DFT results

TlGa₃Al₂Sb₆ [P3m1, No. 156] | SevenNet-0 (machine-learned potential) | cell volume per atom 32 Å^3/atom
Mn₂RhIn [F4̄3m, No. 216] | AM05 (remark: not the ground state) | cell volume per atom 15 Å^3/atom
Cd₅ZnS₆ [P3m1, No. 156] | PBEsol | cell volume per atom 24 Å^3/atom
W2Mo2Si5Ge3 [I4mm] | PET-OMat-S (machine-learned potential) | cell volume per atom 14 Å^3/atom
SnPbGe₇Si [Cm, No. 8] | HSE06 | cell volume per atom 25 Å^3/atom
Zr₅Si [Cmmm, No. 65] | PET-OMAD-S (machine-learned potential) | cell volume per atom 20 Å^3/atom
Cs4Cu3Ag [Pmm2], +2% biaxial strain in the (001) plane | BEEF-vdW | cell volume per atom 46 Å^3/atom
Zr2ZnSi [P4/mmm] | optPBE-vdW | cell volume per atom 18 Å^3/atom
Be2Al2Si2P5N [P1], -1.2% uniaxial strain along [100] | r²SCAN | cell volume per atom 16 Å^3/atom
gallia (Ga₂O₃) [Pbcn, No. 60], [001] axis strained uniaxially by -2% | HSE06 | cell volume per atom 9 Å^3/atom [measured: unstrained Ga2O3 (C2/m): volume = 10.44 Å³/atom (273 K, diffraction)]
VMnAl₂ [F4̄3m, No. 216] | MACE-MPA-0 (machine-learned potential) | cell volume per atom 13 Å^3/atom
YLuZnIn [I4/mmm, No. 139] | PBEsol | cell volume per atom 23 Å^3/atom
moncheite (platinum ditelluride), [112̄0] axis strained uniaxially by +0.5% | PET-OMat-S (machine-learned potential) | cell volume per atom 26 Å^3/atom [measured: unstrained PtTe2 (P-3m1): volume = 24.43 Å³/atom (diffraction)]
Ti₂Co₃Al [R3̄m, No. 166] | MS-B86bl | cell volume per atom 13 Å^3/atom
Pt₃S₂Se₄ [P3̄m1, No. 164] | rev-vdW-DF2 | cell volume per atom 20 Å^3/atom
HfTaAu [P4/nmm, No. 129] | r²SCAN | cell volume per atom 19 Å^3/atom
Hf₃Te [Pm3̄m, No. 221] | r²SCAN | cell volume per atom 21 Å^3/atom
TiCrSe2 [P-31m] | TM (remark: doubtful) | cell volume per atom 17 Å^3/atom
CuGeAsSe [R3m, No. 160] | vdW-DF-cx | cell volume per atom 22 Å^3/atom
AgRhCuSi [F4̄3m, No. 216] | HSE06 | cell volume per atom 14 Å^3/atom
Na3TeO3F3 [R3] | r²SCAN+D4 | cell volume per atom 13 Å^3/atom
Pb₃CdSn₂Te₆ [Amm2, No. 38] | r²SCAN | cell volume per atom 33 Å^3/atom
europium dicarbide (EuC₂) [I4/mmm, No. 139] | r²SCAN | cell volume per atom 17 Å^3/atom [measured: EuC2 (C2/c): volume = 18.70 Å³/atom (298 K, diffraction)]
Se [C2/m], at 3 GPa | rVV10 | cell volume per atom 25 Å^3/atom [measured: Se (P21/c) at ambient pressure: volume = 30.13 Å³/atom (diffraction)]